First-principles data

## ordered Sn0.3Si0.7 (R3m)
PET-OMAD-S (machine-learned potential) results
average volume per atom: 24 Å³/atom

## CuGaSiO4 (C2/m)
HSE06 results
computed minimum vertical band gap: 1.540 eV

## 1T-platinum ditelluride
PBE results
DOS within ~0.2 eV of EF: 0.422 states/eV per atom

## In2SeS (R3m), +0.75% biaxial strain in the (0001) plane
optB88-vdW results
remark: doubtful: the gap is so narrow that the bands may be crossed or inverted
computed energy gap: 0.1 eV

## gallium monoselenide (GaSe), sheet
WC results
conduction-band effective mass: 0.15 m_e

## Sr2PbTiO6 (P4mm)
SevenNet-l3i5 (machine-learned potential) results
average volume per atom: 15 Å³/atom

## Ag2CuIn (P3m1)
r2SCAN results
average volume per atom: 18 Å³/atom

## blue gold (AuIn2), under biaxial strain of -0.5% in the (001) plane
PBEsol results
density ρ: 10.26 g/cm3
average nearest-neighbor distance ⟨dNN⟩: 2.820 Å
shortest Au–X distance (X in the first shell): 2.820 Å
maximum distance from Au to its first-shell neighbors: 2.820 Å
out-of-plane strain ε⊥ for the (001) orientation: 0.528 %
experiment: unstrained AuIn2 (Fm-3m): density 10.3 g/cm³

## yttrium indate (YInO3) (R3c)
HSE06 results
computed energy gap: 4.2 eV
experiment: YInO3 (P63cm): band gap 3.8 eV (powder, diffuse reflectance edge)

## WVO4 (Cmmm)
PBEsol results
total magnetic moment per atom: 0.3 Bohr magnetons per atom

## sodium sulfhydrate (NaHS) (P2_1/m)
PBE results
computed minimum vertical band gap: 3.277 eV

## MnFeCo6 (P4/mmm)
PBE results
DOS within ~0.2 eV of EF: 1.454 states/eV per atom
electron spin polarization in an energy window around EF: 39.13 %
highest spin magnetic moment among all atomic sites: 2.176 μ_B

## SC16 GaAs (Pa-3)
PET-OMAD-S (machine-learned potential) results
GH: 37.99 GPa
Young's modulus (Voigt–Reuss–Hill average): 94.11 GPa
stiffness matrix element C11: 108.1 GPa
stiffness matrix element C12: 35.98 GPa
stiffness matrix element C44: 39.35 GPa
Voigt-Reuss-Hill Poisson ratio ν_VRH: 0.239
experiment: GaAs (F-43m): Young's modulus 117 GPa, Poisson's ratio 0.24; GaAs (phase not stated): shear modulus 46.6 GPa (isotropic average)

## NbMo (Cmmm), +3.6% shear strain between [010] and [001]
PBEsol results
DOS within ~0.2 eV of EF: 0.609 states/eV per atom
mean magnitude of the group velocity on the Fermi surface: 7.723 10⁵ m/s
strain energy per atom: 8.382 meV atom⁻¹
shear stress component: 4.524 GPa

## Zr3MoC4 (C2/m), under uniaxial strain of +1.5% in the [001] direction
r2SCAN results
DOS within ~0.2 eV of EF: 0.350 states/eV per atom
strain energy per atom: 3.536 meV atom⁻¹
tension-positive uniaxial stress: 6.299 GPa

## vacancy-ordered double perovskite rubidium hexachlorostannate(IV)
PBE results
ΔHf: -1.5 eV/atom
experiment: formation enthalpy -1529 kJ/mol (single crystal, 298 K)

## HgTe (P3221), at 0.5 GPa
r2SCAN results
lattice parameter along the a axis: 4.616 Å
c: 10.34 Å
density ρ: 8.574 g/cm3
average nearest-neighbor distance ⟨dNN⟩: 2.724 Å
shortest Hg–X distance (X in the first shell): 2.724 Å
maximum distance from Hg to its first-shell neighbors: 2.724 Å
experiment: HgTe (zincblende, F-43m) at ambient pressure: density 8.12 g/cm³ (300 K)

## MgZn2O3 (P-3m1), at 3 GPa
PBE results
ΔV/V0: -1.778 %

## K2NaCl3 (P-3m1), +1.5% biaxial strain in the (0001) plane, other dimensions held
MACE-MPA-0 (machine-learned potential) results
strain energy per atom: 1.568 meV atom⁻¹
mean in-plane normal stress in the tension-positive convention: 0.554 GPa

## MoTiS2Se2 (P3m1)
rev-vdW-DF2 results
remark: doubtful
DOS within ~0.2 eV of EF: 0.183 states/eV per atom

## PdNi3 (C2/m)
PBE results
lattice parameter along the a axis: 8.116 Å
b: 3.651 Å
c: 7.305 Å
density ρ: 9.693 g/cm3
average nearest-neighbor distance ⟨dNN⟩: 2.498 Å
lattice parameter β (conventional cell): 116.6 °

## Sc2PbSnO6 (R-3)
PBE results
remark: without LO-TO splitting
highest Γ-point phonon frequency: 646 1/cm

## BiInGa2O6 (R3), sheared by +3.6% between the [1-100] and [0001] axes
PBE0@PBE results
computed energy gap: 3.6 eV

## ordered Hf0.25Zr0.75O2 (C2/m)
PBE results
computed minimum vertical band gap: 3.609 eV

## spinel CdGa2O4 (Fd-3m)
PBE results
density ρ: 6.291 g/cm3
average nearest-neighbor distance ⟨dNN⟩: 2.057 Å
lattice parameter along the a axis: 8.737 Å
avg. NN distance at the Cd site (4 neighbors): 2.163 Å
experiment: density 6.62 g/cm³ (spinel, X-ray density), a = 8.59 Å (spinel)

## Sn2SeO3 (R-3m)
r2SCAN results
ΔHf: -1.3 eV/atom

## Ga8PAs6Sb (Pmm2), -2% biaxial strain in the (001) plane
GFN1-xTB (tight binding) results
average volume per atom: 24 Å³/atom

## Bi4S3Te3, sheet, +2.4% biaxial strain in its plane
PBEsol results
remark: doubtful
hole effective mass mh* harmonically averaged over directions: 0.495 m_e

## ZrNb7N8 (C2/m), under biaxial strain of -1% in the (010) plane
PBE results
lattice parameter along the a axis: 20.54 Å
b: 3.143 Å
c: 5.409 Å
density ρ: 8.168 g/cm3
average nearest-neighbor distance ⟨dNN⟩: 2.193 Å
shortest N–X distance (X in the first shell): 2.163 Å

## ordered InSb0.6As0.4 (I-4m2)
PBE results
ΔHf: -0.1 eV/atom

## LaNi3B2 (P6/mmm)
MACE-MPA-0 (machine-learned potential) results
remark: without LO-TO splitting
highest Γ-point phonon frequency: 494 1/cm

## Sc2GaAlO6 (R3), -3% biaxial strain in the (0001) plane
MS2 results
computed energy gap: 4.9 eV